{"compound": "HfPtSi", "space_group": "F-43m", "system": "under biaxial strain of +1% in the (110) plane", "method": "MS2", "average volume per atom [A^3/atom]": 19, "experimental value": "unstrained HfPtSi (Pnma): volume 15.91 Å³/atom (diffraction)"}
{"compound": "Sn₂SSe", "system": "two-dimensional structure, -1.2% uniaxial strain along the shortest lattice vector", "method": "GGA-PBE", "lowest Γ-point phonon frequency excluding acoustic modes (imaginary reported as negative) [cm-1]": -73.80}
{"compound": "akimotoite (magnesium metasilicate)", "system": "under biaxial strain of -3% in the (0001) plane", "method": "rigid-ion Morse (force field)", "strain energy [meV atom⁻¹]": 27.23, "average in-plane stress (tensile positive) [GPa]": -16.61}
{"compound": "MoAl₃", "space_group": "I4/mmm", "method": "EAM (force field)", "remark": "doubtful: it relaxed to a cell whose proportions differ from the given one's by over 8%", "arithmetic mean of the Voigt and Reuss shear moduli [GPa]": 20.03, "Hill-averaged Young's modulus [GPa]": 53.50, "C11 [GPa]": 75.52, "C12 [GPa]": 47.48, "C13 [GPa]": 44.50, "C33 [GPa]": 66.29}
{"compound": "delta2-molybdenum mononitride", "system": "under biaxial strain of +0.5% in the (0001) plane", "method": "GGA-PBEsol", "average volume per atom [A^3/atom]": 10, "experimental value": "unstrained MoN (P63mc): volume 10.01 Å³/atom (diffraction)"}
{"compound": "LiAgF4", "space_group": "P21/c", "system": "at 5 GPa", "method": "GGA-PBEsol", "cell parameter a [Å]": 5.215, "unit-cell edge length b [Å]": 6.948, "unit cell dimension c [Å]": 8.645, "density [g/cm^3]": 4.597, "average nearest-neighbour interatomic distance [Å]": 1.872, "min. F–1NN distance [Å]": 1.845}
{"compound": "YAlN₂", "space_group": "P4/mmm", "system": "at a pressure of 3 GPa", "method": "PET-OMAD-S (machine-learned potential)", "arithmetic mean of the Voigt and Reuss shear moduli [GPa]": 139.7, "Hill-averaged Young's modulus [GPa]": 337.3, "C11 [GPa]": 385.6, "C12 [GPa]": 87.15, "C13 [GPa]": 100.0, "C33 [GPa]": 383.8}
{"compound": "TaNb₃P₄", "space_group": "P1", "system": "P1 ordering, 50% unlike pairs", "method": "MACE-MPA-0 (machine-learned potential)", "ΔEf [eV atom⁻¹]": -0.9}
{"compound": "GeSiO₄", "space_group": "I-4", "system": "under biaxial strain of +1.2% in the (110) plane", "method": "PBE0@PBE", "computed Eg [eV]": 7.5}
{"compound": "tungsten disulphide (WS₂)", "space_group": "P6₃/mmc", "system": "under uniaxial strain of -1% in the [11-20] direction", "method": "LDA (VWN)", "computed minimum vertical band gap [eV]": 1.863, "experimental value": "unstrained WS2 (P63/mmc): smallest direct gap 2.0 eV (300 K, A exciton transition energy, exciton binding not added)"}
{"compound": "Ge₃C", "space_group": "P3m1", "system": "shear strain of +3.38% between the [11-20] and [1-100] directions", "method": "GFN1-xTB (tight binding)", "density of states within about 0.2 eV of the Fermi energy [states/eV per atom]": 0.114, "strain energy [meV atom⁻¹]": 2.020, "shear stress τ [GPa]": 0.987}
{"compound": "ScV₃As₅", "space_group": "P-62m", "method": "MACE-MPA-0 (machine-learned potential)", "ΔEf [eV atom⁻¹]": 0.0}